Computed values

| formula | symmetry | system | functional | remark | result | experimental value |
|---|---|---|---|---|---|---|
| BST 50/50 | #225 | - | revPBE | - | E$_{form}$ -2.93 eV atom⁻¹ | - |
| 2-manganese tetraphosphide | - | - | r²SCAN | - | a 5.096 Å; b lattice parameter 5.815 Å; unit cell dimension c 5.845 Å; α 107.21 °; angle between the a and c axes 115.88 °; interaxial angle gamma 93.74 ° | a = 5.861, b = 5.104, c = 5.836 Å (diffraction, on the paper's own axes) |
| reedmergnerite (NaSi$_{3}$BO$_{8}$) | - | - | BLYP | - | volume 12.0 Å3/atom | volume 11.33 Å³/atom (diffraction) |
| K$_{4}$GeP$_{4}$S$_{12}$ | #15 | at the r2SCAN+rVV10 geometry | HSE06 | - | calculated VBM–CBM gap 3.16 eV | K4GeP4S12 (monoclinic): band gap 3.0 eV (single crystal) |
| CrB-type nickel monoboride | - | - | revTPSS | - | E$_{form}$ -0.30 eV atom⁻¹ | formation enthalpy -46.4 kJ/mol, or -0.24 eV/atom (orthorhombic, 298 K) |
| Sc5Pb3 | P63/mcm | - | PBEsol | - | volume 23.6 Å3/atom | volume 23.90 Å³/atom (diffraction) |
| Al$_{20}$Ti$_{2}$La | #227 | - | revPBE | - | net spin moment 0.00 μ_B/atom | - |
| body-centered tetragonal indium metal | - | - | optB86b-vdW | - | a 3.192 Å; unit cell dimension c 5.207 Å | a = 4.598 Å (tetragonal, 298 K, face-centred cell) |
| tetragonal barium metatitanate | - | - | HSEsol | - | calculated VBM–CBM gap 3.34 eV | band gap 3.1 eV (powder, diffuse reflectance) |
| alpha-Li2IrO3 | C2/m | - | optB86b-vdW | - | volume 9.1 Å3/atom | - |
| FeSb2O4 | P42/mbc | - | RPBE | the highest polar mode's | zone-center TO phonon frequency 640 cm^-1 | - |
| AlB2-type magnesium diboride | #191 | - | LAK | - | a 3.068 Å; unit cell dimension c 3.482 Å | a = 3.086, c = 3.522 Å (hexagonal) |
| D024 TiPd3 | P63/mmc | - | PBE | - | E$_{form}$ -0.65 eV atom⁻¹ | formation enthalpy -260 kJ/mol |
| orthorhombic aluminium tungstate | - | - | PBE0 | without LO-TO splitting | maximum zone-center phonon frequency (no LO-TO splitting) 1081 cm^-1 | - |
| CaNb2O6 | Pbcn | - | r²SCAN | - | a 14.998 Å; b lattice parameter 5.783 Å; unit cell dimension c 5.217 Å | a = 14.94, b = 5.73, c = 5.22 Å (single crystal, single-crystal X-ray photographs, on the paper's own axes) |
| hausmannite (manganomanganic oxide) | - | - | BLYP | - | m$_{spin}$(Mn) 3.77 Bohr magnetons | ordered moment 3.25 μB (hausmannite, for Mn, 4.7 K, octahedral B' site) |
| Cr$_{3}$B$_{4}$ | #71 | - | HSEsol | - | volume 8.2 Å3/atom | volume 8.20 Å³/atom (diffraction) |
| orthorhombic chromium monoarsenide | - | - | BEEF-vdW | - | a 5.683 Å; b lattice parameter 3.690 Å; unit cell dimension c 6.244 Å | a = 5.652, b = 3.469, c = 6.208 Å (powder X-ray diffraction, on the paper's own axes) |
| zircon-type neodymium orthovanadate | - | - | revPBE | - | volume 15.2 Å3/atom | volume 14.39 Å³/atom (diffraction) |
| Li$_{2}$SO$_{4}$·H$_{2}$O | #4 | - | r²SCAN | of the electrons alone, at long wavelengths | Δn 0.0309 | size of the birefringence 0.024 (single crystal, at 1064 nm) |
| MnPb$_{2}$O$_{4}$ | #114 | - | optB88-vdW | - | a 12.892 Å; unit cell dimension c 5.179 Å | a = 12.773, c = 5.142 Å (diffraction) |
| rock-salt NaCl | - | - | HSE06 | - | volume 22.6 Å3/atom | volume 22.19 Å³/atom (diffraction) |
| tetragonal thallium monoselenide | - | - | PET-MAD (a learned potential that was trained on r²SCAN), at its own relaxed structure and not DFT's | - | volume 29.5 Å3/atom | volume 28.02 Å³/atom (diffraction) |
| BiTeI | P3m1 | - | PBEsol | the highest of several in any direction | wavenumber of the LO mode at the zone centre 152 cm^-1 | - |
| Cu$_{2}$Y | #74 | - | LAK | - | B$_{0}$ 78 GPa | - |
| layered lithium cobalt dioxide | - | - | rVV10 | - | polycrystalline shear modulus G 84.0 GPa; effective isotropic Young modulus Y 212 GPa; orientation-averaged Poisson's ratio 0.260; single-crystal elastic constant C11 342 GPa; single-crystal elastic constant C12 99.0 GPa; single-crystal elastic constant C13 65.9 GPa | shear modulus 80 GPa (pulse-echo ultrasound), Young's modulus 191 GPa (nanoindentation), Poisson's ratio 0.24 (pulse-echo ultrasound) |
| alpha-niobium hemicarbide | #62 | - | r²SCAN | - | volume 14.1 Å3/atom | - |
| KZn4(BO3)3 | P2/c, No. 13 | - | HSE06+D3 | - | calculated min. direct gap 4.80 eV | - |
| Cu3N | Pm-3m | - | revPBE+D3 | - | calculated min. direct gap 0.61 eV | Cu3N (cubic anti-ReO3, Pm-3m): smallest direct gap 1.68 eV (film, 300 K, FTIR transmission and reflection) |
| Ba(IO$_{3}$)$_{2}$·H$_{2}$O | #15 | - | optB88-vdW | - | E$_{form}$ -1.18 eV atom⁻¹ | formation enthalpy -1322 kJ/mol for BaH2I2O7 (compiled standard thermodynamic table) |
| zircon lutetium vanadate | - | - | vdW-DF2 | without LO-TO splitting | maximum zone-center phonon frequency (no LO-TO splitting) 857 cm^-1 | highest zone-centre phonon 901 cm⁻¹ (Raman) |
| calcium aluminum silicon nitride | #9 | - | rVV10 | - | E$_{form}$ -1.40 eV atom⁻¹ | - |